DFT results

r2SCAN, against HSE06's band edges run on chalcopyrite BeGeN2, point defect F(i) finished: defect's donor level, below the conduction-band bottom = 2.68 eV, defect's acceptor level, above the valence-band top = 1.78 eV, defect's deepest level, from the nearer band edge = 1.78 eV
r2SCAN run on Zn2Na3SbO6 (C2/m, monoclinic) finished: magnetic moment = 0.0 μB/atom
r2SCAN run on Zr2O (P63/mmc, hexagonal) finished: shear modulus = 83 GPa, Young's modulus = 212 GPa
HSE06 run on CuPN2 (I-42d) finished: volume = 10 Å³/atom
HSE06+D3 run on KMo2O4F5 (Pmn21) finished: calculated least direct gap = 5.41 eV, calculated band gap with spin-orbit coupling = 4.48 eV, density = 3.75 g/cm³, energy above competing phases = 3 meV/atom
r2SCAN+rVV10 run on BiRb3O (Cm, monoclinic) finished: formation energy = -1.0 eV/atom
r2SCAN run on Cs4Li4Cu2Ga2Se5S3 (C2), neutral Ga vacancy finished: change of the net moment by a vacancy = 3 μB
r2SCAN run on CuZr3S (Cmcm, orthorhombic) finished: shear modulus = 42 GPa, Young's modulus = 114 GPa
r2SCAN run on CoMo3Ti4 (R-3m, rhombohedral) finished: volume = 15 Å³/atom
r2SCAN+U+rVV10 run on Cu7La10O22(0 1 0) (Cmmm, orthorhombic) finished: ionization potential = 6.3 eV
HSE06 run on La2Ti3O9 (C2/m) finished: calculated band gap with spin-orbit coupling = 3.57 eV
HSE06 run on NaSr2InAs2Te (C2/m) finished: calculated least direct gap = 1.05 eV, calculated band gap with spin-orbit coupling = 0.93 eV
r2SCAN run on HfMnSi (Pnma), (101) surface (remark: on (101), N next to Hf and Mn, H to Mn) finished: barrier to splitting adsorbed NH3 in r2SCAN = 0.85 eV, transition-state energy for splitting NH3 in r2SCAN = -0.58 eV
HSE06+D3 run on Ba3AgP8F48 (Amm2, orthorhombic) finished: calculated band gap = 2.7 eV
HSE06 run on Lu3GeV7WO24 (P1, triclinic) finished: calculated band gap = 2.1 eV
r2SCAN run on Mn5As3 (Imm2) (remark: the magnetic order is undecided) finished: magnetic moment = 0.6 μB/atom
PBEsol run on Ga15CdCu16Se16S15At (P1, triclinic) finished: magnetic moment = 0.0 μB/atom
HSE06 run on HfGeTe4 (Cmc21, orthorhombic) finished: calculated least direct gap = 0.87 eV, calculated band gap with spin-orbit coupling = 0.65 eV [measured: band gap 0.6 eV (UV-vis-NIR absorption)]
r2SCAN run on CaSrBaH4Br2 (P4/nmm, tetragonal) finished: volume = 20 Å³/atom
r2SCAN run on TaTi2O2N (C2/m, monoclinic) finished: formation energy = -2.2 eV/atom
r2SCAN run on KAlAs2S5 (P1), (1-20) surface finished: surface energy = 0.4 J/m2
r2SCAN run on ScNiSi (Pnma) finished: bulk modulus = 142 GPa
r2SCAN run on Mo7TaGe4Si12 (P4/mmm, tetragonal) finished: formation energy = -0.4 eV/atom
r2SCAN run on In2AgZr5(1 1 2) (I4/mcm, tetragonal) finished: surface energy = 1.6 J/m2